Compound; Space group; Case; experimental value; Theory; Remark; Result
monoclinic NiCo2PtB4; Pm; (100) biaxial strain, ε = -1%; -; PET-OMat-S (machine-learned potential); -; "energy difference ΔE with respect to the unstrained lattice 1.925 meV/atom; mean in-plane stress σ_∥ (positive = tensile) -3.644 GPa"
tetragonal HgPb2H6; I4/mmm; -; -; PBEsol; -; ΔE_f 0.43 eV atom⁻¹
cubic ordered Sn0.25Si0.75C; P-43m; -; -; PBE; -; cell volume per atom 11.8 Å3/atom
Cu3CTe; Pmmm; on the lattice of Cu3CSe; -; PBE; -; density of states within about 0.2 eV of the Fermi energy 0.584 states/eV per atom
triclinic Al3GaSc2N6; P-1; -; -; LAK; doubtful: it includes the strain energy of another functional's geometry; E − E(C2/m order, 57% unlike pairs) -30.74 meV/atom
baddeleyite-type hafnium dioxide; -; pressurized to 9 GPa; HfO2 (monoclinic, P21/c) at ambient pressure: smallest direct gap 5.61 eV (powder, 300 K, diffuse reflectance); GW (G0W0 from PBE); -; computed direct band gap 6.188 eV
PbZrO2Se; P4/mmm; at 5 GPa; -; HSE03; -; computed electronic band gap 1.26 eV
hexagonal Cu5Ca; P6/mmm; (0001) biaxial strain, ε = +1%; -; PBEsol; -; cell volume per atom 14.7 Å3/atom
rhombohedral ordered AlP0.75As0.25; R3m; -; -; GFN1-xTB (tight binding); -; cell volume per atom 21.5 Å3/atom
orthorhombic TiNbSiGe; Pmmm; pressurized to 5 GPa; -; optB88-vdW; -; cell volume per atom 15.8 Å3/atom
cubic ordered ZnTe0.25Se0.75; P-43m; pressurized to 4 GPa; -; Stillinger-Weber (force field); -; cell volume per atom 23.1 Å3/atom
rhombohedral barium titanium oxide; R3m; -; -; vdW-DF-cx; -; m_h* (harmonic average over directions) 1.155 mₑ
trigonal NbTi5C3N3; P3m1; -; -; MACE-MPA-0 (machine-learned potential); -; "Hill-averaged shear modulus G_H 184.8 GPa; Hill-averaged Young's modulus 454.8 GPa; elastic stiffness c11 540.4 GPa; elastic stiffness c12 173.8 GPa; elastic stiffness c13 159.0 GPa; elastic stiffness c33 471.7 GPa"
PtNiSi2; Pmc21; at 5 GPa; -; r2SCAN; -; density of states within about 0.2 eV of the Fermi energy 0.211 states/eV per atom
monoclinic ordered Ge0.125Si0.875C; Pm; at the lattice parameters of SnSi7C8; -; TPSS; -; m_h* (harmonic average over directions) 0.620 mₑ
KNbO3; R-3; -; KNbO3 (P4mm): volume 12.98 Å³/atom (diffraction); SevenNet-l3i5 (machine-learned potential); -; cell volume per atom 15.9 Å3/atom
orthorhombic lanthanum chromium triantimonide; Pbcm; -; net moment 0.322 μB/atom (roughly, in 5 T along the easy axis, at 2 K, by SQUID magnetometry, on a single crystal); LDA; -; total magnetic moment per atom 0.43 μB/atom
cubic BePt2Si; Fm-3m; -; -; PBEsol; without LO-TO splitting; highest Γ-point phonon frequency 311 1/cm
LiAgAu2Cl8; P-1; -; -; SevenNet-0+D3(BJ) (machine-learned potential); -; cell volume per atom 23.0 Å3/atom
MoSnTe4; -; ultrathin sheet; -; BLYP; doubtful; work function 4.18 eV
BiSb5Se2Te7; -; ultrathin sheet; -; r2SCAN; doubtful; IP 5.31 eV
tetragonal bismuth orthovanadate; P-4m2; -; -; PBE; -; ΔE_f -1.39 eV atom⁻¹
trigonal ordered Mg0.5Zn0.5Se; P3m1; (0001) biaxial strain, ε = -0.8%; -; PBEsol; -; cell volume per atom 24.0 Å3/atom
rock-salt CaTe; Fm-3m; -1% uniaxial strain along [001]; -; PBEsol; -; lowest zone-centre optic mode frequency (negative when imaginary) 159.7 1/cm
InScSe3; -; ultrathin sheet; -; PBEsol; -; computed electronic band gap 0.00 eV
tetragonal Hf2ZrBa3O9; P4/mmm; -; -; r2SCAN+rVV10; -; CBM effective mass 0.55 mₑ
CdAl4As4S; R3m; -; -; SCAN; -; computed electronic band gap 1.91 eV
wurtzite indium mononitride; -; -; volume 15.39 Å³/atom (diffraction); LAK; -; cell volume per atom 16.2 Å3/atom
1T-platinum disulphide; P-3m1; -; volume 18.26 Å³/atom (diffraction); rev-vdW-DF2; -; cell volume per atom 18.1 Å3/atom
SnHfS2Se2; -; ultrathin sheet, -0.8% in-plane biaxial strain; -; PW91; -; density of states within about 0.2 eV of the Fermi energy 0.140 states/eV per atom
monoclinic hafnium(IV) chloride; P2/c; ε_[001] = -2%, uniaxial; -; PET-MAD-S 1.6+D3(BJ) (machine-learned potential); -; "energy difference ΔE with respect to the unstrained lattice 1.339 meV/atom; longitudinal stress in uniaxial tension (+) or compression (−) -0.770 GPa"
tetragonal Ga4Cu4NiIr; P4mm; -; -; PBEsol; -; "mass density 10.15 g/cc; mean nearest-neighbour (NN) spacing 2.535 Å; lattice parameter along the a axis 3.038 Å; cell parameter along the c axis 13.89 Å; average distance from the Ir site to its 14 nearest neighbors 2.787 Å"